DFT results

[DFT (PBEsol)] rhombohedral Si3C (R3m, rhombohedral): lowest optical phonon at the zone centre (negative if imaginary) = 132.3 cm⁻¹
[DFT (PBEsol)] Sb (Im-3m): bulk modulus = 71 GPa [experiment: Sb (trigonal, R-3m): bulk modulus = 42 GPa]
[PBE+D3(BJ)] wurtzite InN (P63mc): elastic constant C44 = 45.94 GPa, Poisson's ratio (Hill average) = 0.321, Vickers hardness (empirical estimate) = 7.876 GPa, longitudinal speed of sound in a polycrystal = 5.394 km/s, transverse speed of sound in a polycrystal = 2.772 km/s, elastic Debye temperature = 368.7 K [experiment: Vickers hardness = 11.2 GPa, Debye temperature = 660 K (298 K); InN (P63mc): C44 = 55 GPa (film, grazing-incidence inelastic x-ray scattering)]
[PET-MAD-S 1.6 (machine-learned potential)] hexagonal ordered Ta0.2Nb0.8P (P-6m2, hexagonal), +1% biaxial strain in the (0001) plane: volume = 16.1 Å³ per atom